crystal; space group; case; expt.; method; remark; result
Y2Ti2O5S2; I4/mmm; -; band gap 1.9 eV; DFT (PBEsol); -; calculated VBM–CBM gap 0.7 eV
tetragonal C1 Hf2 N1; P4/mmm, No. 123; (001) biaxial strain, ε = -0.8%; -; DFT (PBE); without LO-TO splitting; maximum zone-center phonon frequency (no LO-TO splitting) 549 cm-1
rhombohedral ordered Cs₀.₅Na₀.₅Cl; R-3m, No. 166; (0001) biaxial strain, ε = -1.5%; -; DFT (PBE); -; "frequency of the lowest Γ-point optical mode (negative values denote imaginary frequencies) 68.96 cm-1; mean clamped-ion dielectric constant 2.536"
CuCrO2; R-3m; -; ordered moment 2.8 μB (single crystal, for Cr, 5 K, neutron diffraction); DFT (PBEsol); not the ground state; maximum spin magnetic moment on a single atom 2.817 μB
HfSTe; -; sheet, +1% biaxial strain in its plane; -; DFT (PBE); -; IP 4.7 eV
Pt2SSe; P-6m2; on the lattice of Ni2SSe; -; MACE-MPA-0 (machine-learned potential); -; frequency of the lowest Γ-point optical mode (negative values denote imaginary frequencies) 54.88 cm-1
ordered W₀.₅Mo₀.₅O₃; -; 2D sheet; -; DFT (LDA); -; "cell length a 3.703 Å; b-axis lattice constant 3.773 Å; mean NN distance 1.777 Å; vertical distance between the top and bottom atoms 6.262 Å"
tetragonal Ba2 Nb1 O6 V1; P4/mmm, No. 123; -0.75% strain applied along the [001] axis; -; MS2; -; net magnetic moment μ 0.2 μ_B/atom
trigonal Ga2 N1 P1; P3m1, No. 156; -; -; PBE+D3(BJ); -; cell volume per atom 15 A^3/atom
monoclinic Al2 Ga1 N4 Y1; C2/m, No. 12; under uniaxial strain of +1% in the [100] direction, other dimensions fixed; -; LAK; doubtful: it relaxed to a cell whose proportions differ from the given one's by over 8%; CBM effective mass 0.27 m0
P1 Sn1 Te2 Ti1; -; 2D sheet; -; rev-vdW-DF2; -; density of states N(E) averaged over approximately E_F ± 0.2 eV 0.479 states/eV per atom
monoclinic ordered GeSe₀.₅Te₀.₅; Cm, No. 8; under uniaxial strain of +1.5% in the [010] direction, other dimensions fixed; -; HSE06@PBE; -; calculated min. direct gap 0.979 eV
monoclinic ordered Ge₀.₂₅Si₀.₇₅O₂; C2/m, No. 12; (100) biaxial strain, ε = +1%; -; rigid-ion Morse (force field); -; "energy relative to the unstrained structure 3.149 meV per atom; half-trace of the in-plane stress tensor (compression negative) 5.798 GPa"
L21 LaAg₂In; -; (110) biaxial strain, ε = +1.5%; -; DFT (PBE); -; "calculated density 8.071 g cm⁻³; mean NN distance 3.109 Å; minimum distance from La to its nearest neighbors 3.149 Å; longest center-to-vertex distance in the La coordination polyhedron 3.161 Å; (110) out-of-plane strain -1.585 %"
6H-GeC; P63mc; started as P63mc (form 2); -; revPBE; -; calculated VBM–CBM gap 2.2 eV
monoclinic calcium carbide-III; -; -; CaC2 (P-1): volume 16.32 Å³/atom (diffraction); PET-OMat-S (machine-learned potential); -; cell volume per atom 16 A^3/atom
fluorite hafnium oxide; -; pressure: 4 GPa; HfO2 (Fm-3m) at ambient pressure: volume 11.15 Å³/atom (diffraction); DFT (PBEsol); -; cell volume per atom 11 A^3/atom
tetragonal Ba3 O9 Sn1 Ti2; P4/mmm, No. 123; -; -; DFT (PBE); -; CBM effective mass 0.67 m0
trigonal In1 N3 Sc2; P-3m1, No. 164; +2.4% biaxial strain in (0001), no Poisson relaxation; -; DFT (PBE); without LO-TO splitting; maximum zone-center phonon frequency (no LO-TO splitting) 569 cm-1
wurtzite CdTe; P63mc; +0.5% biaxial strain in the (0001) plane; unstrained CdTe (F-43m): volume 34.01 Å³/atom (diffraction); DFT (PBEsol); -; cell volume per atom 34 A^3/atom
ZrTiSi2; P21/m; -; -; SevenNet-0 (machine-learned potential); -; cell volume per atom 16 A^3/atom
hexagonal Ba1 O6 Sr1 V2; P-6m2, No. 187; -; -; DFT (PBEsol); -; cell volume per atom 13 A^3/atom
orthorhombic Pt1 Ru3; Pmm2, No. 25; -; -; vdW-DF2; -; "density of states N(E) averaged over approximately E_F ± 0.2 eV 1.343 states/eV per atom; ⟨v_F⟩ 3.205 10⁵ m/s"
monoclinic ordered MoS₀.₂₅Se₁.₇₅; Pm, No. 6; +1% strain applied along the [100] axis; -; GFN1-xTB (tight binding); doubtful: it relaxed to a cell whose proportions differ from the given one's by over 8%; CBM effective mass 0.99 m0